{"formula": "SrMgCdH6", "sg": "P312", "xc": "r²SCAN", "remark": "doubtful: the cell and its end members may not have kept one structure", "excess enthalpy over a mechanical mixture of P-31m SrMg2H6 and P-31m SrCd2H6 [meV atom⁻¹]": -1.540}
{"formula": "ordered CdGeAs0.5P1.5", "sg": "C2", "xc": "SG4", "volume [A^3/atom]": 22.7}
{"formula": "Pb3Zn2STe4", "sg": "Cm", "xc": "r²SCAN", "remark": "doubtful", "conduction-band effective mass [m_0]": 0.87}
{"formula": "ordered Hg0.8Cd0.2Se0.4Te0.6", "sg": "Imm2", "case": "(010)-plane biaxial strain: -1%", "xc": "Stillinger-Weber (force field)", "volume [A^3/atom]": 31.1}
{"formula": "Ga2IClBr4", "sg": "P1", "xc": "TASK", "calculated energy band gap [eV]": 2.88}
{"formula": "LiNbO3-type MgTiO3", "sg": "R3c", "xc": "PBEsol", "volume [A^3/atom]": 10.2, "lab value": "MgTiO3 (R-3): volume 10.25 Å³/atom (diffraction)"}
{"formula": "rock-salt HfN", "case": "(111)-plane biaxial strain: +1%", "xc": "HSE06", "calculated energy band gap [eV]": 0.00, "lab value": "unstrained HfN (Fm-3m): band gap 0 eV (a metal, no gap)"}
{"formula": "ordered CaMnSn0.75Ge0.25", "sg": "I4mm", "case": "at the lattice parameters of Sr4Mn4Sn3Ge", "xc": "r²SCAN", "net spin moment [μB per atom]": 1.47}
{"formula": "Ga2AlPAs2", "sg": "I-4m2", "xc": "HSE06", "calculated direct gap E_g,dir [eV]": 2.238}
{"formula": "ordered Mn3GaSn0.5Si1.5", "sg": "Cmmm", "xc": "PBEsol", "volume [A^3/atom]": 12.4}
{"formula": "Al2CO", "sg": "P-4m2", "xc": "TASK", "conduction-band effective mass [m_0]": 0.30}
{"formula": "Mg3Zn4O7", "sg": "R3m", "xc": "AM05", "calculated direct gap E_g,dir [eV]": 1.306}
{"formula": "Au2AlGaS4", "sg": "I-4", "xc": "r²SCAN", "lowest zone-centre optic mode frequency (negative when imaginary) [1/cm]": -47.89}
{"formula": "Zr2TiNb6", "sg": "Fmmm", "case": "P = 3 GPa", "xc": "PBEsol", "DOS within ~0.2 eV of E_F [states/eV per atom]": 1.575}
{"formula": "RbKAlF5", "sg": "Pmmm", "xc": "AM05", "remark": "doubtful: it includes the strain energy of another functional's geometry", "E_f [eV/atom]": -3.15}
{"formula": "BAl3Sb4", "sg": "R3m", "case": "P = 1 GPa", "xc": "HSE06", "remark": "doubtful", "calculated direct gap E_g,dir [eV]": 0.232}
{"formula": "Cu2PbTe3", "sg": "Imm2", "xc": "PET-OMat-S (machine-learned potential)", "E_f [eV/atom]": -0.11}
{"formula": "SrO", "sg": "P63/mmc", "case": "started as wurtzite", "xc": "r²SCAN", "static dielectric constant κ": 9.3, "lab value": "SrO (phase not stated): static permittivity 13.3 (ceramic, at 1 MHz)"}
{"formula": "Ag3SO4F", "sg": "P-43m", "xc": "SevenNet-l3i5 (machine-learned potential)", "E_f [eV/atom]": -0.90}
{"formula": "CdZr3N", "sg": "Pmmm", "xc": "PBEsol", "electrical resistivity at 300 K [micro-ohm cm]": 37.3}
{"formula": "In2Al5As5P2", "sg": "R3m", "xc": "PBEsol", "remark": "doubtful", "static dielectric constant κ": 12.5}
{"formula": "Pb2SnSSe2", "sg": "I4mm", "xc": "MACE-MPA-0 (machine-learned potential)", "E_f [eV/atom]": -0.52}
{"formula": "ordered InP0.6As0.4", "sg": "Imm2", "xc": "LDA", "volume [A^3/atom]": 26.0}
{"formula": "ZrSe", "sg": "P63/mmc", "xc": "PBEsol", "phonon resistivity ρ_ph perpendicular to c at room temperature [micro-ohm cm]": 28.58, "e-ph resistivity at room temperature (I ∥ c) [micro-ohm cm]": 25.92, "e-ph coupling constant": 0.399, "electron mean free path (EMFP) at room temperature [nm]": 10.17}
{"formula": "ordered BaTeSe0.5S0.5", "sg": "P1", "xc": "HISS", "remark": "doubtful: the k-mesh, or the interpolation on it, may be too coarse", "calculated energy band gap [eV]": 1.35}
{"formula": "Na2BaS2", "sg": "I4/mmm", "xc": "PET-OMat-S (machine-learned potential)", "Hill shear modulus [GPa]": 10.67, "Young's modulus E in the Hill approximation [GPa]": 29.08, "second-order elastic constant C11 [GPa]": 76.44, "second-order elastic constant C12 [GPa]": 9.42, "second-order elastic constant C13 [GPa]": 18.12, "second-order elastic constant C33 [GPa]": 75.21}
{"formula": "ordered Ge0.5Si0.5TiSb", "sg": "P-4m2", "xc": "PET-OMat-S (machine-learned potential)", "remark": "without LO-TO splitting", "highest optical phonon frequency at Γ [1/cm]": 294}
{"formula": "LaLuSi2O7", "sg": "C2", "xc": "PBEsol", "static dielectric constant κ": 10.9}
{"formula": "CsTiO6Cl", "sg": "P312", "xc": "r²SCAN", "remark": "without LO-TO splitting", "highest optical phonon frequency at Γ [1/cm]": 768}
{"formula": "ScSnSbTe4", "sg": "R3m", "xc": "rVV10", "calculated energy band gap [eV]": 0.41}
{"formula": "Nb4Ru", "sg": "R-3m", "xc": "PBEsol", "calculated energy band gap [eV]": 0.00}
{"formula": "Sr2GeI6", "sg": "R-3m", "xc": "rVV10", "incompressibility [GPa]": 16}